{"compound": "Sr2Ag", "space_group": "Pnnm", "system": "at 2 GPa", "method": "PET-OMat-S (machine-learned potential)", "minimum optical phonon frequency ω_min at the Γ point (imaginary modes negative) [cm-1]": 41.33}
{"compound": "orthorhombic Cu2GeS2Te", "space_group": "Imm2", "system": "+2% [010] uniaxial strain", "method": "PBEsol+D3(BJ)", "minimum optical phonon frequency ω_min at the Γ point (imaginary modes negative) [cm-1]": 55.52}
{"compound": "VMnAl", "space_group": "I4mm", "method": "PBEsol", "minimum optical phonon frequency ω_min at the Γ point (imaginary modes negative) [cm-1]": 209.9}
{"compound": "monoclinic Al2In2PAs3", "space_group": "C2/m", "system": "under biaxial strain of +3.6% in the (001) plane, other dimensions fixed", "method": "CHGNet 0.3.0 (machine-learned potential)", "minimum optical phonon frequency ω_min at the Γ point (imaginary modes negative) [cm-1]": -196.1}
{"compound": "GaBrI2", "space_group": "Cm", "system": "on the lattice of AlBrI2", "method": "r2SCAN+D3(BJ)", "minimum optical phonon frequency ω_min at the Γ point (imaginary modes negative) [cm-1]": 34.67}
{"compound": "alpha-quartz GeO2", "space_group": "P3_121", "system": "+1.6% [1-100] uniaxial strain", "method": "r2SCAN", "minimum optical phonon frequency ω_min at the Γ point (imaginary modes negative) [cm-1]": 117.6, "relative permittivity ε_r (electronic contribution, averaged over directions)": 2.936, "long-wavelength refractive index n_∞ averaged over polarisation directions": 1.714, "measured": "unstrained GeO2 (P42/mnm): electronic permittivity = 4.1 (in the basal plane); unstrained GeO2 (quartz, P3121): refractive index = 1.735"}
{"compound": "hexagonal VSi2", "system": "+1% (11-20) biaxial strain", "method": "PBEsol", "minimum optical phonon frequency ω_min at the Γ point (imaginary modes negative) [cm-1]": 156.4}
{"compound": "W2RhAg", "space_group": "I4/mmm", "method": "MACE-MPA-0 (machine-learned potential)", "minimum optical phonon frequency ω_min at the Γ point (imaginary modes negative) [cm-1]": 89.57}